Simulation summary

hexagonal NbMoN2 (space group P-6m2) by DFT-PBEsol → C13 215.6 GPa, C33 637.7 GPa, C44 110.8 GPa
cinnabar-type mercuric selenide by DFT (LDA) → C13 36.99 GPa, C33 77.62 GPa, C44 23.76 GPa, Hill-averaged Poisson ratio 0.310, longitudinal sound speed in the polycrystalline material 2.692 km s⁻¹, polycrystalline shear wave velocity 1.413 km s⁻¹ [observed: HgSe (F-43m): Poisson's ratio = 0.361 (isotropic average of measured elastic constants)]